Formula  Symmetry  Case  Functional  Average volume per atom [Å3/atom]  lab value
SnGe  Pm  -  GGA-PBEsol  28.5  -
MoSiC₂  No. 115  +3% biaxial strain in the (001) plane  PET-OMat-S (machine-learned potential)  12.0  -
Ga3InN4  P-43m  -  GFN1-xTB (tight binding)  13.8  -
Rb₃MnGe₂O₇  No. 15  -  PBE+U  19.4  -
Co₂Cu  No. 140  at 9 GPa  MEAM (force field)  12.0  -
BaCaSn₂O₆  No. 123  -  CHGNet 0.3.0 (machine-learned potential)  14.1  -
Al₃P₂As  No. 156  -1.6% biaxial strain in the (0001) plane  MACE-MPA-0 (machine-learned potential)  21.0  -
CuIn₃As₂Se₂  No. 115  +3% uniaxial strain along [110]  GGA-PBEsol  26.3  -
W₃Mo₂CrN₆  No. 12  +1.2% biaxial strain in the (001) plane  MACE-MPA-0 (machine-learned potential)  9.9  -
Ag₃Al₅  No. 123  +1% biaxial strain in the (001) plane  r²SCAN  16.8  -
NiAs-type PtBi  -  -  GGA-PBE  23.7  volume 22.13 Å³/atom (diffraction)
BC8 Si  -  -  EDIP (force field)  18.7  volume 18.26 Å³/atom (diffraction)